VSe (Cmcm) was studied in DFT (PBEsol), where its average volume per atom equals 16.7 A^3/atom. When VSe (P63/mmc) is measured, the volume is 16.59 Å³/atom (diffraction).

GaAlBi2 (P3m1) (+1% isotropic strain within the (0001) plane) was studied in PET-OMAD-S (machine-learned potential), where its average volume per atom equals 32.3 A^3/atom.

skutterudite IrSb3 was studied in HSEsol, where its calculated minimum direct energy gap equals 0.651 eV.

Within MACE-MPA-0 (machine-learned potential), Sc4AlN5 (R-3m) (remark: without LO-TO splitting) is found to have a highest Γ-point phonon frequency of 670 cm^-1.

Within DFT (PBEsol), LiCd5O3F5 (R3m) (+1% isotropic strain within the (0001) plane) is found to have a strain perpendicular to the (0001) plane of -1.103 %.

Within DFT (PBE), KNbO3 (P4mm) (+2.4% uniaxial strain along [100]) is found to have an average volume per atom of 13.6 A^3/atom. As measured, unstrained KNbO3 (P4mm) has a volume of 12.98 Å³/atom (diffraction).

Within r2SCAN+rVV10, TiPBr (P-6m2) (-0.75% isotropic strain within the (0001) plane) is found to have an average volume per atom of 22.8 A^3/atom.

Within DFT (PBEsol), Fe2PtPdNi4 (Pmmm) (-2% isotropic strain within the (001) plane) is found to have a net spin moment of 1.15 Bohr magnetons per atom.

PtMn (P4/mmm) (uniaxially strained by +2% along [001]) was studied in DFT (PBEsol) (remark: doubtful: the run may have ended in a false, metastable or unconverged electronic or spin state), where its ⟨ε⊥⟩ equals -0.718 %.

Ta2W3N5 (Cm) (+3% isotropic strain within the (010) plane) was studied in r2SCAN meta-GGA, where its largest Ta–ligand distance in the first coordination shell equals 2.292 angstrom and its strain perpendicular to the (010) plane equals -1.729 %.

Within r2SCAN meta-GGA, YMnSi (P4/nmm) (remark: doubtful: it includes the strain energy of another functional's geometry) is found to have a formation energy per atom of -0.60 eV per atom.

Within DFT-LDA, KLaZrTiO6 (I-4) (+1.5% biaxial strain in the (001) plane) is found to have a calculated energy band gap of 2.45 eV.

Within DFT (PBEsol), Nb2O5 (Pmm2) is found to have a unit-cell parameter a of 3.808 angstrom, a cell length b of 7.314 angstrom, a length of lattice vector c of 6.184 angstrom, a density ρ of 5.126 g/cm³, a mean nearest-neighbour distance of 1.916 angstrom and a shortest O–X distance (X in the first shell) of 1.882 angstrom. When Nb2O5 (phase not stated) is measured, the density is 4.6 g/cm³ (given as specific gravity).

SnP3 (R-3m) (at 8 GPa) was studied in DFT (PBE) (remark: without LO-TO splitting), where its highest Γ-point phonon frequency equals 371 cm^-1.

Within HSE06 hybrid DFT, delafossite CuInO2 (R-3m) is found to have a calculated minimum direct energy gap of 2.634 eV.

HfTaSi2O8 (C2/m) was studied in rVV10, where its density of states within about 0.4 eV of the Fermi energy equals 0.087 states/eV per atom.

HfZrTi2O8 (P422) was studied in revTPSS, where its calculated energy band gap equals 3.10 eV.

SnO2 (P3221) was studied in DFT (PBE), where its bulk modulus K equals 17 GPa. Experiment gives SnO2 (P42/mnm) a bulk modulus of 203 GPa (polycrystal, ultrasonic).

La3TaO7 (Cmmm) was studied in vdW-DF-cx (remark: doubtful), where its orientationally averaged effective hole mass (harmonic average) equals 1.432 m₀.

Within DFT (PBEsol), K4ZnP2 (C222_1) (+3% isotropic strain within the (001) plane) is found to have a total energy per atom referenced to zero strain of 5.363 meV atom⁻¹ and a half-trace of the in-plane stress tensor (compression negative) of 1.129 GPa.

Mn4InAlC2 (P-6m2) (in the unit cell of Ti4InAlC2) was studied in r2SCAN meta-GGA, where its net spin moment equals 1.37 Bohr magnetons per atom.

Within DFT (PBE), Ni6MnO8 (R-3m) (+0.5% isotropic strain within the (0001) plane) is found to have an average volume per atom of 9.7 A^3/atom. In experiments on unstrained Ni6MnO8 (Fm-3m), the volume is 9.60 Å³/atom (diffraction).

SrTiN2 (P4/nmm) (at 20 gigapascals) was studied in AM05 (remark: doubtful), where its electron effective mass m* equals 0.15 m₀.

Pt4Mn3Al (Im-3m) was studied in DFT (PBEsol) (remark: not the ground state), where its net spin moment equals 1.62 Bohr magnetons per atom.

Within DFT (PBEsol), MoNbN2 (P321) is found to have a formation energy per atom of -0.89 eV per atom.

cubic SrF2 (-0.8% isotropic strain within the (110) plane) was studied in DFT (PBEsol), where its electron effective mass m* equals 0.51 m₀.

E-phase TiNiSi (+1% isotropic strain within the (001) plane) was studied in r2SCAN meta-GGA, where its density of states within about 0.4 eV of the Fermi energy equals 0.478 states/eV per atom.

Within DFT (PBE), WReP4 (Cm) is found to have a unit-cell parameter a of 11.15 angstrom, a cell length b of 3.145 angstrom, a length of lattice vector c of 5.036 angstrom, a density ρ of 9.291 g/cm³, a mean nearest-neighbour distance of 2.274 angstrom and a β (conventional cell) of 90.69 deg.

Within PBE+D3, Hg (P6/mmm) (uniaxially strained by +1.6% along [0001]) is found to have an average volume per atom of 28.8 A^3/atom. In the lab, unstrained Hg (P21/c) shows a volume of 45.13 Å³/atom (diffraction).

SrCoC2O6 (C2/m) was studied in PBE+U, where its net spin moment equals 0.00 Bohr magnetons per atom.

Ga2TeSe (P3m1) was studied in PBE+D3(BJ), where its average volume per atom equals 27.2 A^3/atom.

Within LAK, InGaAl2Sb4 (P1) (Cm configuration, 46% heteroatomic pairs) is found to have a calculated energy band gap of 0.97 eV.